First-principles data

When W2Ru7Co (P3m1) is calculated with DFT (PBEsol), the V/N is 13.5 Å³/atom. When Al<sub>2</sub>C<sub>2</sub>TaTi<sub>3</sub> (Pmm2, No. 25) is calculated with MS0, the V/N is 14.8 Å³/atom. In the lab, CrSi2 (P6222) shows a band gap of 0.35 eV. When C40 CrSi2 (P6222) is calculated with vdW-DF-C09, the calculated band gap is 0.35 eV. We ran DFT (r2SCAN) on Al<sub>2</sub>GaSe<sub>3</sub> (C2/m, No. 12) (remark: doubtful: it includes the strain energy of another functional's geometry) and found that its formation energy per atom is -0.79 eV/atom. We ran DFT (r2SCAN) on CdHgSe2 (R-3m) and found that its electronic density of states near the Fermi level (within about 0.4 eV) is 0.377 states/eV per atom and its energy relative to the ordered P4/mmm structure is 17.36 meV/atom. We ran DFT (r2SCAN) on Al<sub>5</sub>Rh<sub>2</sub>Ti (P2/m, No. 10) and found that its V/N is 14.6 Å³/atom. When AgLa<sub>2</sub>LiO<sub>2</sub>Te<sub>2</sub> (P-4m2, No. 115) is calculated with DSH, the calculated lowest direct bandgap is 3.266 eV. When Mg7MnO8 (P4/mmm) is calculated with MACE-MPA-0+D3(BJ) (machine-learned potential), the V/N is 9.7 Å³/atom. When CuIO (Pna2<sub>1</sub>, No. 33) is calculated with HSE06+D3(BJ), the calculated band gap is 0.28 eV. Measurements on CdS4Sc2 (spinel, Fd-3m) find a band gap of 2.3 eV. When CdS<sub>4</sub>Sc<sub>2</sub> (R-3m, No. 166) is calculated with vdW-DF-C09, the calculated lowest direct bandgap is 2.331 eV. We ran DFT (r2SCAN) on neptunium (P4/nmm, No. 129) (+2% (001) biaxial strain) (remark: without LO-TO splitting) and found that its top zone-centre optical mode is 134 cm^-1. We ran WC on C<sub>3</sub>Lu<sub>2</sub>Mo<sub>2</sub> (C2/m, No. 12) (+1.5% equibiaxial strain in (001), other strain components zero) and found that its calculated band gap is 0.00 eV. We ran DFT (PBEsol) on Co<sub>5</sub>FeGa<sub>2</sub> (I4/mmm, No. 139) and found that its V/N is 11.3 Å³/atom. We ran BEEF-vdW on Al<sub>2</sub>Mg<sub>2</sub>S<sub>3</sub>Te<sub>2</sub> (P-3m1, No. 164) and found that its elastic stiffness constant C<sub>13</sub> is 4.77 GPa, its elastic stiffness constant C<sub>33</sub> is 21.80 GPa, its elastic stiffness constant C<sub>44</sub> is 5.49 GPa and its isotropic Poisson ratio (VRH) is 0.251. When Pt<sub>2</sub>PuSi<sub>2</sub> (P4/nmm, No. 129) (+1% (001) biaxial strain) is calculated with vdW-DF2 (remark: not the ground state), the magnetic moment is 1.05 μ_B/atom. When CrPV (P-31m, No. 162) is calculated with PBEsol+DMFT, the maximum PM-phase persistent d-shell moment is 0.214 μB, the maximum short-time (τ = 0) d-shell moment is 1.995 μB and the quasiparticle mass enhancement is 1.300. When InMnNb<sub>2</sub> (P4/mmm, No. 123) (-1.5% (001) biaxial strain) is calculated with WC, the electronic density of states near the Fermi level (within about 0.2 eV) is 0.775 states/eV per atom and the average band velocity magnitude at E<sub>F</sub> is 3.359 10⁵ m/s. When PuTl<sub>3</sub> (Pm-3m, No. 221) (+4.5% equibiaxial strain in (111), other strain components zero) is calculated with hybrid DFT (HSE06) (remark: doubtful: the result may have an error that comes from the set-up or the analysis), the max. atomic spin moment m<sub>s</sub> is 5.590 μB. We ran DFT (PBEsol) on La2Y4Li5Cd (I4/mmm) and found that its V/N is 25.8 Å³/atom. When Cu<sub>2</sub>FePt (I-4m2, No. 119) is calculated with DFT (r2SCAN), the magnetic moment is 0.92 μ_B/atom. When La2ScInO6 (P21/c) (at 6 GPa) is calculated with DFT (r2SCAN) (remark: doubtful), the directionally averaged hole effective mass (harmonic mean) is 1.280 mₑ. When FeMn<sub>4</sub>Ni<sub>4</sub>Pt (P4/m, No. 83) is calculated with PBEsol+DMFT, the maximum PM-phase persistent d-shell moment is 3.603 μB and the maximum short-time (τ = 0) d-shell moment is 3.748 μB. We ran r2SCAN+D3(BJ) on HfPtS<sub>4</sub> (P1, No. 1) and found that its formation energy per atom is -1.12 eV/atom. When Co<sub>2</sub>InNi (P4/mmm, No. 123) is calculated with DFT-LDA, the electronic density of states near the Fermi level (within about 0.2 eV) is 1.447 states/eV per atom, the average band velocity magnitude at E<sub>F</sub> is 1.706 10⁵ m/s, the near-E<sub>F</sub> spin polarization is -75.80 % and the max. atomic spin moment m<sub>s</sub> is 1.278 μB.